DFT results

Ti5Ni7 (space group P-3m1) by MEAM (force field) => shear modulus (Hill average) 54.25 GPa, Young's modulus (Hill average) 145.8 GPa, elastic constant C11 255.2 GPa, elastic constant C12 118.5 GPa, elastic constant C13 104.0 GPa, elastic constant C33 238.1 GPa
Cd3ZnSSe2Te (space group Amm2, No. 38) by DFT-r2SCAN => shear modulus (Hill average) 17.26 GPa, Young's modulus (Hill average) 46.51 GPa, highest zone-centre vibration of the computed cell 244.7 cm⁻¹, energy of mixing from Cd4SSe2Te and Zn4SSe2Te in the Amm2 structure 45.60 meV/atom, Poisson's ratio (Hill average) 0.347, longitudinal speed of sound in a polycrystal 3.698 km/s
BaCuBiTe3 (space group P21/m) by DFT-PBEsol => shear modulus (Hill average) 18.47 GPa, Young's modulus (Hill average) 46.71 GPa, Poisson's ratio (Hill average) 0.264, longitudinal speed of sound in a polycrystal 2.921 km/s, transverse speed of sound in a polycrystal 1.653 km/s
K2SBrCl5 (space group I4mm) by PET-MAD-S 1.6+D3(BJ) (machine-learned potential) => shear modulus (Hill average) 12.03 GPa, Young's modulus (Hill average) 29.96 GPa, highest zone-centre vibration of the computed cell 365.8 cm⁻¹, energy of mixing from K2SCl6 and K2SBr6 in the Fm-3m structure 4.119 meV/atom, Poisson's ratio (Hill average) 0.246, longitudinal speed of sound in a polycrystal 3.665 km/s
PtRu6 (space group P-3m1, No. 164) by PET-OMAD-S (machine-learned potential) => shear modulus (Hill average) 160.9 GPa, Young's modulus (Hill average) 411.8 GPa, elastic constant C11 552.5 GPa, elastic constant C12 186.0 GPa, elastic constant C13 187.9 GPa, elastic constant C33 568.6 GPa
Mo2TiZr3N6 (space group C2/m, No. 12) by MACE-MPA-0 (machine-learned potential) => shear modulus (Hill average) 110.6 GPa, Young's modulus (Hill average) 291.6 GPa, Poisson's ratio (Hill average) 0.318, longitudinal speed of sound in a polycrystal 7.596 km/s, transverse speed of sound in a polycrystal 3.921 km/s, elastic Debye temperature 579.2 K
AuZrGe2 (space group P4/nmm, No. 129) by PET-OMAD-S (machine-learned potential) => shear modulus (Hill average) 53.80 GPa, Young's modulus (Hill average) 140.9 GPa, elastic constant C11 180.8 GPa, elastic constant C12 119.2 GPa, elastic constant C13 88.79 GPa, elastic constant C33 161.9 GPa
GaBa2AsP (space group Pmmn, No. 59) by SevenNet-0 (machine-learned potential) => shear modulus (Hill average) 13.00 GPa, Young's modulus (Hill average) 33.99 GPa, Poisson's ratio (Hill average) 0.308, longitudinal speed of sound in a polycrystal 3.126 km/s, transverse speed of sound in a polycrystal 1.647 km/s, elastic Debye temperature 174.1 K
In5AgSe8 (space group P-42m, No. 111) by PET-OMAD-S+D3(BJ) (machine-learned potential) => shear modulus (Hill average) 14.55 GPa, Young's modulus (Hill average) 38.74 GPa, elastic constant C11 49.12 GPa, elastic constant C12 35.06 GPa, elastic constant C13 29.75 GPa, elastic constant C33 57.74 GPa
Ru6Ti5Sb (space group Immm, No. 71) by SevenNet-l3i5 (machine-learned potential) => shear modulus (Hill average) 60.08 GPa, Young's modulus (Hill average) 166.4 GPa, Poisson's ratio (Hill average) 0.385, longitudinal speed of sound in a polycrystal 6.005 km/s, transverse speed of sound in a polycrystal 2.594 km/s, elastic Debye temperature 353.8 K
LiNbO3-type MgTiO3 (space group R3c) by DFT-PBEsol => shear modulus (Hill average) 84.06 GPa, Young's modulus (Hill average) 216.7 GPa, elastic constant C11 318.6 GPa, elastic constant C12 128.3 GPa
Au5AgTi4 (space group Cmmm, No. 65) by MACE-MPA-0 (machine-learned potential) => shear modulus (Hill average) 35.78 GPa, Young's modulus (Hill average) 99.02 GPa, highest zone-centre vibration of the computed cell 218.9 cm⁻¹, Poisson's ratio (Hill average) 0.384, longitudinal speed of sound in a polycrystal 3.921 km/s, transverse speed of sound in a polycrystal 1.703 km/s
ordered HgSe0.75S0.25 (space group Cm, No. 8) by Stillinger-Weber (force field) => shear modulus (Hill average) 20.00 GPa, Young's modulus (Hill average) 53.56 GPa, highest zone-centre vibration of the computed cell 331.4 cm⁻¹, energy of mixing from HgSe and HgS in the P63mc structure 3.558 meV/atom, Poisson's ratio (Hill average) 0.339, longitudinal speed of sound in a polycrystal 3.176 km/s
ScNi6Si6 (space group P6/mmm) by SevenNet-0 (machine-learned potential) => shear modulus (Hill average) 59.09 GPa, Young's modulus (Hill average) 158.3 GPa, elastic constant C11 206.6 GPa, elastic constant C12 113.4 GPa, elastic constant C13 123.6 GPa, elastic constant C33 418.6 GPa
CaSrNF (space group R3m, No. 160) by DFT-PBEsol => shear modulus (Hill average) 36.56 GPa, Young's modulus (Hill average) 92.36 GPa, elastic constant C11 136.2 GPa, elastic constant C12 40.99 GPa, elastic constant C13 34.20 GPa
Mn2FeCoAl2 (space group P4mm) by MACE-MPA-0 (machine-learned potential) => shear modulus (Hill average) 88.89 GPa, Young's modulus (Hill average) 221.7 GPa, energy of mixing from MnFeAl and MnCoAl in the P4/nmm structure -9.519 meV/atom, Poisson's ratio (Hill average) 0.247, longitudinal speed of sound in a polycrystal 6.374 km/s, transverse speed of sound in a polycrystal 3.693 km/s
Sr8Cd2In2SnSi3 (space group Fmm2) by PET-OMAD-S (machine-learned potential) => shear modulus (Hill average) 19.35 GPa, Young's modulus (Hill average) 48.40 GPa, highest zone-centre vibration of the computed cell 235.3 cm⁻¹, energy of mixing from Sr4CdInSi2 and Sr4CdInSn2 in the Pmm2 structure 5.066 meV/atom, Poisson's ratio (Hill average) 0.251, longitudinal speed of sound in a polycrystal 3.605 km/s
Y2Ag2Ga3 (space group C2/m) by PET-MAD-S 1.6 (machine-learned potential) => shear modulus (Hill average) 42.37 GPa, Young's modulus (Hill average) 107.9 GPa, Poisson's ratio (Hill average) 0.273, longitudinal speed of sound in a polycrystal 4.368 km/s, transverse speed of sound in a polycrystal 2.441 km/s, elastic Debye temperature 297.5 K
Bi2Te2S (space group C2/m, No. 12) by rev-vdW-DF2 => shear modulus (Hill average) 19.73 GPa, Young's modulus (Hill average) 49.15 GPa, Poisson's ratio (Hill average) 0.245
Ni4LaCaGe2 (space group P-6m2, No. 187) by PET-OMat-S (machine-learned potential) => shear modulus (Hill average) 33.77 GPa, Young's modulus (Hill average) 89.00 GPa, elastic constant C11 179.7 GPa, elastic constant C12 79.53 GPa, elastic constant C13 36.93 GPa, elastic constant C33 107.0 GPa
FeAgCs2Cl6 double perovskite by DFT-PBEsol (remark: not the ground state) => shear modulus (Hill average) 13.37 GPa, Young's modulus (Hill average) 35.65 GPa, elastic constant C11 51.38 GPa, elastic constant C12 27.56 GPa, elastic constant C44 14.45 GPa, largest spin moment on one atom 3.731 μB [expt.: ordered moment 3.5 μB (for Fe, 1.5 K, neutron powder diffraction)]
SnSc2N (space group P63/mmc, No. 194) by PET-OMat-S (machine-learned potential) => shear modulus (Hill average) 69.19 GPa, Young's modulus (Hill average) 169.8 GPa, elastic constant C11 205.7 GPa, elastic constant C12 60.52 GPa, elastic constant C13 51.25 GPa, elastic constant C33 197.9 GPa
Y3CaLi2S6 (space group C2/m, No. 12) by PET-OMat-S (machine-learned potential) => shear modulus (Hill average) 36.70 GPa, Young's modulus (Hill average) 90.60 GPa, highest zone-centre vibration of the computed cell 291.6 cm⁻¹, energy of mixing from CaYS2 and LiYS2 in the R-3m structure -11.57 meV/atom, Poisson's ratio (Hill average) 0.234, longitudinal speed of sound in a polycrystal 5.597 km/s
TlRb2P (space group Amm2, No. 38) by DFT-PBEsol => shear modulus (Hill average) 7.32 GPa, Young's modulus (Hill average) 19.14 GPa, Poisson's ratio (Hill average) 0.308, longitudinal speed of sound in a polycrystal 2.401 km/s, transverse speed of sound in a polycrystal 1.265 km/s, elastic Debye temperature 126.5 K